AgAuIn2Te8 [P-1] by MACE-MPA-0 (machine-learned potential) -> Debye characteristic temperature from elastic data 133.8 K
strontium dialuminate [C2/c], Sc dopant on an Al site (site 2 of 2), on 1 of 8 sublattice sites by HSE06 hybrid DFT -> lattice parameter a 13.24 Å, unit-cell parameter b 9.128 Å, lattice constant c 5.590 Å, mean dopant-site bond length (CN = 4) 1.950 Å, ΔV_atom/V_atom 3.259 %
CuZnTe2 [P3m1] by HSE06 hybrid DFT -> calculated E_gap 0.00 eV
scandium aluminate perovskite [Pnma], Ca dopant on a Sc site, on 1 of 8 sublattice sites by GGA-PBEsol -> ΔE_sub 3.93 eV
La3AgAl3Ge2 [P-62m] by HSE06 hybrid DFT -> density of states within about 0.2 eV of the Fermi energy 0.378 states/eV per atom
V6Ga2C (101) surface [I4/mmm], d_slab = 17.6 Å by SG4 (remark: doubtful: it includes the strain energy of another functional's geometry) -> surface formation energy 2.63 J m-2
SrSnS2 (110) surface [Pmn2_1], d_slab = 11.7 Å by optB86b-vdW -> conduction band minimum below the vacuum level 2.96 eV
EuHg (110) surface [Pm-3m], d_slab = 5.4 Å by HSE06 hybrid DFT (remark: doubtful) -> density of states within about 0.2 eV of the Fermi energy 0.674 states/eV per atom
TiV4Pt5 [P4/mmm], (110) surface, 7.6 Å film by GGA-PBEsol -> work function φ 4.74 eV
Ta5W3 [P4/mmm], Pb dopant on a Ta site (site 3 of 3), on 1 of 20 sublattice sites by HSE06 hybrid DFT -> density of states within about 0.4 eV of the Fermi energy 0.695 states/eV per atom
Hg2Zn3Te5 [I-4m2], (100) surface, 8.8 Å film by DFT-LDA -> VBM depth below vacuum 5.13 eV
Y3CuZn2 [P4/mmm] by r2SCAN+D3(BJ)-ATM -> ΔHf -0.35 eV/atom
LaCu2Si2 [Fmmm] by r2SCAN meta-GGA -> Debye characteristic temperature from elastic data 437.2 K [experimental value: LaCu2Si2 (I4/mmm): Debye temperature = 410 K (polycrystal, calorimetric, low-temperature specific heat by thermal relaxation)]
CuIn2AsS2 [I-4m2] by GGA-PBEsol -> incompressibility 67 GPa
Zn7S6Se [R3m], neutral S vacancy (site 4 of 6), 42-atom cell, from the pure elements by HSE06 hybrid DFT -> E_form 4.02 eV
RuTlF6 (11-20) surface [R-3m], d_slab = 3.8 Å by GGA-PBEsol -> largest local spin magnetic moment μ_spin 2.076 μ_B
Ca5Zn4Ga [P4/mmm], (101) surface, 10.6 Å film by r2SCAN+SOC -> density of states within about 0.2 eV of the Fermi energy 0.509 states/eV per atom
ScTiIr [P31m], Hf dopant on a Ti site, on 1 of 9 sublattice sites by GGA-PBEsol -> density of states within about 0.4 eV of the Fermi energy 1.046 states/eV per atom
ZrSSe [Pm], Nb dopant on a Zr site (next to 4 S and 2 Se), on 1 of 8 sublattice sites by r2SCAN+D3(BJ) -> lattice parameter a 6.402 Å, unit-cell parameter b 3.699 Å, lattice constant c 12.03 Å, mean dopant-site bond length (CN = 6) 2.552 Å, ΔV_atom/V_atom -1.885 %
SrCaAg3 [Cmcm] by PBEsol+D3(BJ) (remark: doubtful: it includes the strain energy of another functional's geometry) -> ΔHf -0.19 eV/atom
Li2IrSi3 [P63/mmc] by GGA-PBEsol -> density of states within about 0.4 eV of the Fermi energy 0.282 states/eV per atom
Hg2MgZn7Se2Te8 [Cm] by GGA-PBEsol -> enthalpy of mixing ΔH_mix from the R3m end members HgZn4SeTe4 and HgMg4SeTe4 -13.29 meV/atom
CsRb2K2LiBi2 [R-3m] by HSE06 hybrid DFT -> C33 24.66 GPa, C44 2.06 GPa, enthalpy of mixing ΔH_mix from the R-3m end members Rb3K2LiBi2 and Cs3K2LiBi2 -2.782 meV/atom, VRH Poisson's ratio 0.307
Mg2SiO4 [Fd-3m], Mo substituting for Si, 1 in 8 by AM05+U -> net μ_spin per cell 2.001 μ_B, largest local spin magnetic moment μ_spin 1.804 μ_B
NiTe2V2O10 [P-1], neutral O vacancy (next to 1 Te and 2 V), 30-atom host supercell by MS1 -> net μ_spin per cell 4 μ_B, largest local spin magnetic moment μ_spin 1.638 μ_B
A15 Mo3Sn by rev-vdW-DF2 -> density of states within about 0.4 eV of the Fermi energy 0.569 states/eV per atom
GaAl3PSb3 [Amm2], Si dopant on a P site, on 1 of 4 sublattice sites by HSE06 hybrid DFT -> calculated max. energy gap near EF 1.029 eV, calculated HOMO-LUMO gap 0.000 eV
Co3Se4O10Cl2 [C2/m], In dopant on a Co site (site 1 of 2), on 1 of 6 sublattice sites by PBEsol+DMFT -> largest long-lived d-shell local moment in the paramagnetic state 2.893 μ_B, largest equal-time local magnetic moment of any d shell 2.915 μ_B
K3B6O10Br [R3m], Na dopant on a K site, on 1 of 6 sublattice sites by PET-OMat-S (machine-learned potential) -> ΔE_sub 0.42 eV
Y2Sc6O [Fm-3m], N substituting for O, 1 in 4 by r2SCAN meta-GGA -> lattice parameter a 9.488 Å, mean dopant-site bond length (CN = 6) 2.236 Å, ΔV_atom/V_atom 0.330 %
Ir6Al2B, (111) film, about 9 Å thick (on the ordered crystal's own axes), with In for the outermost Al by r2SCAN meta-GGA -> work function φ 5.06 eV
Ga2GeS [I-42d] by WC -> calculated E_gap 0.56 eV